DFT results

Formula & Space group & Theory & Remark & Mean atomic volume [Å3/atom] & experimental value \\
\hline
orthorhombic barium bromide & - & LAK & - & 35 & volume 33.90 Å³/atom (diffraction) \\
cubic Co₂MnGe & #225 & HSE06+D3 & - & 11 & - \\
orthorhombic K₂CuNbS₄ & #70 & GGA-PBE & - & 28 & volume 26.50 Å³/atom (diffraction) \\
Nb₂AlC MAX phase & #194 & r²SCAN+D3 & - & 14 & - \\
spinel FeCr2S4 & Fd-3m & OFR2 & - & 17 & volume 17.85 Å³/atom (diffraction) \\
thiospinel CuRh₂S₄ & - & GGA-PBEsol & - & 16 & volume 16.76 Å³/atom (diffraction) \\
NdB4 & P4/mbm & B3LYP & - & 11 & volume 10.56 Å³/atom (diffraction) \\
tetragonal FeTe & P4/nmm & r2SCAN meta-GGA & - & 27 & FeTe (P63/mmc): volume 17.67 Å³/atom (diffraction) \\
gray As & R-3m & r2SCAN meta-GGA & it relaxed far from the starting structure & 29 & volume 21.30 Å³/atom (4 K, diffraction) \\
Lu5In3 & P63/mcm & BLYP & - & 28 & - \\
B1 hafnium nitride & - & PBE+D3 & - & 12 & volume 11.53 Å³/atom (diffraction) \\
hcp Cd & P63/mmc & PBE+D3 & - & 21 & volume 21.59 Å³/atom (diffraction) \\